Simulation summary

Task: estimate the HSEsol+SOC result for rutile-type tungsten(IV) oxide.
Answer: electronic DOS in a window of about ±0.2 eV centered on the Fermi energy 0.167 states/eV per atom

Task: estimate the SOGGA11 result for LiAg₂SbS₄ in No. 82 (uniaxial [110] strain of +1%).
Answer: theoretical minimum direct band gap 1.293 eV

Q: What does HSE06+D3(BJ) give for CdI2-type stannic selenide (uniaxial [112̄0] strain of +4.5%)?
A: The average volume per atom is 25.2 Å^3/atom.
As measured, unstrained SnSe2 (P-3m1) has a volume of 25.73 Å³/atom (diffraction).

Q: What does DFT-HSE06 give for SrFeRhP₂ in No. 119?
A: The average volume per atom is 17.2 Å^3/atom.

Task: estimate the r2SCAN+rVV10 result for SnCdSeTe in Pmn21 (remark: without LO-TO splitting).
Answer: highest phonon wavenumber at q = 0 (without LO–TO splitting) 131 cm^-1

Q: What does DFT-r2SCAN give for Pt₇Pd in No. 225?
A: The formation enthalpy is -0.01 eV atom⁻¹.

Q: What does mBJ give for In₄AsSb₃ in No. 25 (under biaxial strain of -2% in the (001) plane)?
A: The theoretical minimum direct band gap is 0.185 eV.

Task: estimate the HLE16 result for ScInSb₂Se₆ in No. 6.
Answer: hole eff. mass (directional harmonic avg.) 0.826 m0

Q: What does DFT-PBEsol give for Au₂CuSn in No. 160 (biaxially strained by -1.5% in the (101̄0) plane, cell otherwise fixed)?
A: The electronic DOS in a window of about ±0.2 eV centered on the Fermi energy is 0.342 states/eV per atom, the mean Fermi speed is 9.818 10⁵ m/s, the strain energy Es is 6.436 meV/atom and the ⟨σ∥⟩ (tension positive) is -3.786 GPa.

Q: What does DFT-PBEsol give for Hf₃C₂ in No. 164?
A: The lowest optical phonon frequency at Γ (imaginary shown as negative) is 95.82 cm^-1.

Task: estimate the DFT-HSE06 result for GaAlB2N4 in Pm (+1.5% biaxial strain in the (010) plane).
Answer: theoretical minimum direct band gap 5.246 eV, strain energy Es 7.778 meV/atom and ⟨σ∥⟩ (tension positive) 10.33 GPa

Q: What does DFT-r2SCAN give for Nb2GeC MAX phase in P63/mmc?
A: The lowest optical phonon frequency at Γ (imaginary shown as negative) is 104.3 cm^-1.

Task: estimate the DFT-r2SCAN result for Ag₄Hg in No. 71.
Answer: electronic DOS in a window of about ±0.2 eV centered on the Fermi energy 0.262 states/eV per atom

Q: What does r2SCAN+rVV10 give for TiTaIn₂ in No. 123?
A: The electronic DOS in a window of about ±0.2 eV centered on the Fermi energy is 0.553 states/eV per atom.

Q: What does DFT-PBEsol give for Y₃TaSe₇ in No. 63?
A: The ΘD (elastic) is 235.0 K.

Task: estimate the DFT-HSE06 result for Cu₂HfSe₃ in No. 11.
Answer: theoretical E_gap 1.08 eV

Task: estimate the DFT-PBEsol result for Cd₄HgZnS₆ in No. 156.
Answer: ΘD (elastic) 217.1 K

Q: What does DFT-r2SCAN give for Ge₃Si in No. 164?
A: The a-axis lattice constant is 3.959 Å, the unit cell dimension c is 12.98 Å, the theoretical density is 4.634 g/cm^3 and the average nearest-neighbor distance is 2.408 Å.

Task: estimate the DFT-HSE06 result for Cd₆ZnSe₇ in No. 160.
Answer: formation enthalpy -0.77 eV atom⁻¹

Q: What does r2SCAN+SOC give for HfZrRu2Bi2 in P-4m2 (on the lattice of HfZrRu2Sb2)?
A: The electronic DOS in a window of about ±0.2 eV centered on the Fermi energy is 1.124 states/eV per atom.

Task: estimate the GFN1-xTB (tight binding) result for hcp elemental ruthenium (uniaxial [0001] strain of -1.5%).
Answer: lowest optical phonon frequency at Γ (imaginary shown as negative) 165.7 cm^-1

Q: What does PET-MAD-S 1.6 (machine-learned potential) give for CsPtH2 in Cmcm?
A: The formation enthalpy is -0.35 eV atom⁻¹.

Task: estimate the HSEsol result for carborundum in No. 156 (under biaxial strain of +3% in the (112̄0) plane).
Answer: average volume per atom 10.7 Å^3/atom
Experiment gives unstrained SiC (R3m) a volume of 10.36 Å³/atom (diffraction).

Task: estimate the DFT-HSE06 result for CoW in No. 221 (cell parameters taken from CoFe) (remark: without LO-TO splitting).
Answer: highest phonon wavenumber at q = 0 (without LO–TO splitting) 301 cm^-1

Task: estimate the Stillinger-Weber (force field) result for Cd5S2Se3 in R3m.
Answer: average volume per atom 26.5 Å^3/atom

Task: estimate the MACE-MPA-0 (machine-learned potential) result for Ba2FeTaO6 in Fm-3m (on the lattice of Ba2AlTaO6).
Answer: lowest optical phonon frequency at Γ (imaginary shown as negative) 130.6 cm^-1

Q: What does DFT-HSE06 give for In4PAs2Sb in P-4m2?
A: The theoretical minimum direct band gap is 0.346 eV, the hole eff. mass (directional harmonic avg.) is 0.066 m0, the Hill shear modulus is 29.00 GPa, the Young's modulus (Voigt–Reuss–Hill average) is 74.27 GPa, the c11 is 101.8 GPa and the c12 is 24.68 GPa.

Q: What does r2SCAN+rVV10 give for HfPt₄S₁₀ in No. 12?
A: The theoretical E_gap is 0.97 eV.

Task: estimate the AM05 result for SrHfNbVO₈ in No. 8 (remark: doubtful: it includes the strain energy of another functional's geometry).
Answer: formation enthalpy -2.86 eV atom⁻¹

Task: estimate the rVV10 result for Nb₂O₂IBr₃ in No. 1 (uniaxial [010] strain of +2%).
Answer: lowest optical phonon frequency at Γ (imaginary shown as negative) 61.04 cm^-1

Q: What does DFT (LDA) give for LaCuPdIn in No. 160 (cell parameters taken from LaPtPdIn)?
A: The electronic DOS in a window of about ±0.2 eV centered on the Fermi energy is 0.732 states/eV per atom and the mean Fermi speed is 4.372 10⁵ m/s.

Q: What does DFT-PBEsol give for Li₂SnGeSeS₃ in No. 8?
A: The formation enthalpy is -0.77 eV atom⁻¹.